DFT results

Formula	Space group	System	Method	IP [eV]	measured
rutile titania	No. 136	(110) surface plane, t_film = 12.9 Å	DFT-LDA	7.71	ionisation energy = 8.2 eV ((110) face)
barium telluride	-	(110) film, ≈10 Å thick, Ba → Cd substitution at the outermost Ba sites	revTPSS	5.71	-
AlGaMgO4	No. 160	(11-20) surface plane, t_film = 7.9 Å	GGA-PBEsol	5.80	-
YScN2	P4/mmm	(110) surface, 7.1 Å film	GGA-PBE	3.15	-